HSE06+BSE run on LuCuO2 (P63/mmc), -1.5% biaxial strain in the (10-10) plane, other dimensions held (remark: doubtful) finished: binding energy of the first direct exciton = 0.839 eV, n(589 nm) with excitonic effects = 2.419
HSE06+BSE run on LiF (Fm-3m), -0.8% biaxial strain in the (110) plane finished: binding energy of the first direct exciton = 2.136 eV, energy of the lowest optically active exciton = 9.422 eV, n(589 nm) with excitonic effects = 1.480; vs expt.: unstrained LiF (Fm-3m): exciton binding 1.6 eV (an estimate from experimental data aided by calculation), refractive index 1.4 (approximate)